| Formula | Symmetry | Case | Theory | Remark | net magnetization [μB/atom] | experiment |
|---|---|---|---|---|---|---|
| Mn4N | Pm-3m | +0.8% uniaxial strain along [111] | r2SCAN | - | 2.8 | unstrained Mn4N (Pm-3m): saturation moment per atom = 0.24 μB (0 K, magnetization) |
| Fe6MnGe | P-6m2, #187 | uniaxial strain ∥ [11-20]: +1.2% | r2SCAN | - | 2.4 | - |
| NpOI | P4/nmm, #129 | - | mBEEF | - | 1.3 | - |
| Hg3MnSe4 | P-43m, #215 | magnetic moments reversed on every other (001) plane | HSE06 | - | 0.0 | - |
| KGdS2 | R-3m, #166 | - | PBEsol | - | 1.8 | - |
| CuAg2Co3 | C2/m, #12 | - | r2SCAN | - | 0.9 | - |
| NiMnCl6 | P-31m, #162 | - | PBEsol | - | 0.6 | - |
| FeGe2SeTe2 | Immm | - | TM | not the ground state | 0.6 | - |
| CoMn2Ge | P4/mmm, #123 | - | PBEsol | - | 1.3 | CoMn2Ge (F-43m): saturation moment per atom = 0.7475 μB (polycrystal, 5 K, SQUID) |
| LuFeZn4 | F-43m | - | rMS-RPBEl | - | 0.2 | - |
| Mn3Si | P63/mmc | spins parallel | HSE06 | - | 2.4 | - |
| InFe | P6/mmm, #191 | up-up-down spin configuration | WC | - | 0.3 | - |